Computed values

Measurements on GaAlO3 (alloy, R-3c) find a band gap of 6.45 eV (film, XPS energy-loss onset).
Q: What does DFT-r2SCAN give for GaAlO3 (space group I4/mcm, #140)?
A: The calculated band gap is 1.14 eV.

Q: What does GFN1-xTB (tight binding) give for Ga3Al3As5Sb (space group P3m1, #156) (ε_biax = +3% in the (10-10) plane)?
A: The energy relative to the unstrained cell is 13.33 meV/atom and the mean in-plane stress, positive in tension is 2.965 GPa.

Task: estimate the PBE+D3(BJ) result for BiVC2 (space group R3m, #160).
Answer: energy of formation 0.92 eV per atom

Q: What does PET-MAD-S 1.6+D3(BJ) (machine-learned potential) give for HfZr3O8 (space group Pmm2, #25) ((100) plane strained biaxially by +1.6%, remaining dimensions unchanged) (remark: without LO-TO splitting)?
A: The top optical phonon is 689 cm⁻¹.

Task: estimate the DFT-PBE result for TaMn2 (space group P6_3/mmc, #194) (ε_biax = -3% in the (10-10) plane).
Answer: calculated band gap 0.00 eV

Q: What does DFT-PBEsol give for FeIr3Sn4 (space group R3) (+1.6% biaxial strain in the (0001) plane) (remark: not the ground state)?
A: The volume is 17.0 Å³ per atom.

Task: estimate the DFT-PBE result for Ta2Mo2SeTe7 (space group P3m1, #156).
Answer: density of states within about 0.4 eV of the Fermi level 0.443 states/eV per atom

Q: What does PET-MAD-S 1.6 (machine-learned potential) give for HfTiNb2N4 (space group Pmm2, #25) (ε_biax = +1.5% in the (001) plane)?
A: The volume is 10.9 Å³ per atom.

Q: What does PBEsol+D3(BJ)-ATM give for CaMg2Sb2 (space group P-3m1, #164)?
A: The elastic Debye temperature is 297.6 K.

Q: What does PBE+D3 give for In2SeS (space group P-6m2, #187) (remark: without LO-TO splitting)?
A: The top optical phonon is 272 cm⁻¹.

Q: What does DFT-r2SCAN give for Os (osmium) (space group P6_3/mmc, #194) (remark: without LO-TO splitting)?
A: The top optical phonon is 219 cm⁻¹.

Task: estimate the DFT-PBEsol result for Ga5AlSb6 (space group P31m).
Answer: volume 28.5 Å³ per atom